Computed values

[r²SCAN] RbIn2TlSe4 (space group P-6m2): ΔEf = -0.8 eV/atom
[rSCAN] YSc3O6 (space group R-3): ΔEf = -3.8 eV/atom
[LDA (VWN)] NiPt2 (space group Cmmm): DOS within ~0.2 eV of EF = 1.791 states/eV per atom, electron spin polarization in an energy window around EF = -33.53 %, maximum spin magnetic moment on a single atom = 0.578 μB
[PBEsol] Mn2Co3 (space group R-3m): DOS within ~0.2 eV of EF = 1.299 states/eV per atom, electron spin polarization in an energy window around EF = 10.54 %, maximum spin magnetic moment on a single atom = 2.340 μB
[HSE06+D3(BJ)] Mo3WS8 (space group Imm2) (remark: doubtful: it includes the strain energy of another functional's geometry): ΔEf = -1.0 eV/atom
[GFN1-xTB (tight binding)] ZrSe2, sheet: theoretical E_gap = 0.7 eV
[PBEsol] NaRuBiSbO6 (space group R3), -1.2% biaxial strain in the (0001) plane: DOS within ~0.2 eV of EF = 0.444 states/eV per atom, electron spin polarization in an energy window around EF = -95.76 %, maximum spin magnetic moment on a single atom = 0.783 μB, strain-induced change in total energy = 2.843 meV/atom, mean in-plane stress σ∥ (positive = tensile) = -2.740 GPa
[BEEF-vdW] Zr2Rh (space group I4/mmm): volume per atom = 20 A^3/atom
[MS1] In2AlPAs2 (space group P3m1), at 6 GPa: volume per atom = 24 A^3/atom
[PBEsol] Pt7Cu (space group Fm-3m): DOS within ~0.2 eV of EF = 1.208 states/eV per atom
[SevenNet-0 (machine-learned potential)] wurtzite GaP (space group P63mc): volume per atom = 21 A^3/atom; vs measured: GaP (F-43m): volume = 20.24 Å³/atom (diffraction)
[HSE06] Ni9ZnAs2 (space group P4/mmm): DOS within ~0.4 eV of EF = 0.501 states/eV per atom